Simulation summary

| compound | space group | system | functional | remark | cell volume per atom [Å³ per atom] | observed |
|---|---|---|---|---|---|---|
| monoclinic MgGeO3 | #12 | biaxial ε∥ = -3%, (001) plane | PBEsol | - | 10 | unstrained MgGeO3 (C2/c): volume = 10.88 Å³/atom (293 K, diffraction) |
| cubic Ba2BiTaO6 | - | - | MACE-MPA-0+D3(BJ) (machine-learned potential) | - | 16 | - |
| TiBiFe2O6 | R3 | at 6 GPa | PBEsol | not the ground state | 11 | - |
| trigonal ordered Mg0.25Zn0.75O | #156 | biaxial ε∥ = +3%, (0001) plane | PBE | - | 13 | - |
| trigonal Al2InN3 | #164 | - | CHGNet 0.3.0 (machine-learned potential) | - | 10 | - |
| trigonal Al3PAsSb | #156 | - | PBE+D3 | - | 24 | - |
| TlGaSeTe | P3m1 | -3.6% biaxial strain in the (0001) plane | PET-OMat-S+D3(BJ) (machine-learned potential) | - | 29 | - |
| Cs2SnBr4Cl2 | I4/mmm | - | r²SCAN | - | 35 | - |
| orthorhombic W2MoO9 | #65 | biaxial ε∥ = -1%, (001) plane | PET-OMAD-S (machine-learned potential) | - | 15 | - |
| Hg2AsI | R3m | -1.6% biaxial strain in the (0001) plane | PET-MAD-S 1.6 (machine-learned potential) | - | 33 | - |
| NaSrGa6 | P4/mmm | - | PBE | - | 22 | - |
| PbZrS3 | R3m | - | rev-vdW-DF2 | - | 25 | PbZrS3 (Pnma): volume = 23.63 Å³/atom (diffraction) |
| AlMoPt2 | Pmm2 | - | MACE-MPA-0 (machine-learned potential) | - | 15 | - |
| trigonal TiNb3Al2C2 | #156 | - | PET-MAD-S 1.6 (machine-learned potential) | - | 14 | - |
| tetragonal TiTaNbCo9 | #99 | - | MACE-MPA-0 (machine-learned potential) | - | 12 | - |
| tetragonal SnP | - | biaxial ε∥ = -3%, (001) plane | PET-MAD-S 1.6 (machine-learned potential) | - | 21 | - |